Formula  Symmetry  expt.  Method  Remark  Calculated band gap [eV]
Sr4Bi2O  I4/mmm  -  DFT-HSE06  -  1.42
gamma-Fe2WO6  -  -  DFT-HSE06  -  2.89
Cu2HgSiTe3S  Cm  -  DFT-HSE06  -  0.79
GaAlV2O6  R3, No. 146  -  DFT-HSE06  -  2.89
K2PS5  P-1  -  DFT-HSE06  -  3.07
Ba3Sc(CO3)F7  Cmcm, No. 63  -  DFT-HSE06  -  7.15
Na3PuO4(O2)  P2_1/c, No. 14  -  DFT-HSE06  -  2.52
Sr2CoPtO6  P-1, No. 2  -  DFT-HSE06  -  0.40
MnNbVO6  Cm, No. 8  -  DFT-HSE06  -  2.39
LiSr2OsN4  P2_1/m, No. 11  -  DFT-HSE06  -  0.86
K4Ce3PaS8  R-3m, No. 166  -  DFT-HSE06  -  0.00
AgCuF3  P21/c  -  DFT-HSE06  -  3.31
CaMgIn5  P4/mmm, No. 123  -  DFT-r2SCAN  -  0.00
C14H17N3  P-1, No. 2  -  DFT-HSE06  -  3.48
CsPb(CO3)F  P-6m2, No. 187  band gap 4.15 eV  DFT-HSE06  -  4.71
Ca(OH)I·4H2O  P-1, No. 2  -  DFT-HSE06  -  4.41
YOF  Fddd  YOF (R-3m): band gap 7.2 eV (powder)  DFT-HSE06  -  6.65
RbSmGeS4  P21/m  -  DFT-HSE06  4f levels left out  3.12
CsTlOsO4  I-4, No. 82  -  r2SCAN+rVV10  -  1.55
UOIBr2  C2/m, No. 12  -  DFT-HSE06  -  1.57
TlScSnCl6  P312, No. 149  -  r2SCAN+rVV10  -  3.14
Na3BiCl6  R-3, No. 148  -  DFT-HSE06  -  4.94
BiAuSnTe3  P2_1/m, No. 11  -  DFT-HSE06  -  0.88
LiVF4  P2/c  -  DFT-HSE06  -  3.59
Ag4SiO4  P4_2/n, No. 86  -  GW (G0W0 from r2SCAN)  -  2.01
Rb2Sr(TeO3)2  R-3m, No. 166  -  DFT-r2SCAN  -  3.99
YFeCo  P-6m2, No. 187  -  DFT-HSE06  -  0.00
In3GeO6  Cmc2_1, No. 36  -  DFT-HSE06  -  0.00
Ti4Rh7Ge6  Im-3m, No. 229  -  DFT-r2SCAN  -  0.00
NiRh3Ir  P-1  -  DFT-HSE06  -  0.00
HgCo(SCN)4  I-4, No. 82  -  DFT-HSE06  -  3.33
Sr2ZrF8  C2/m, No. 12  -  DFT-HSE06  -  7.73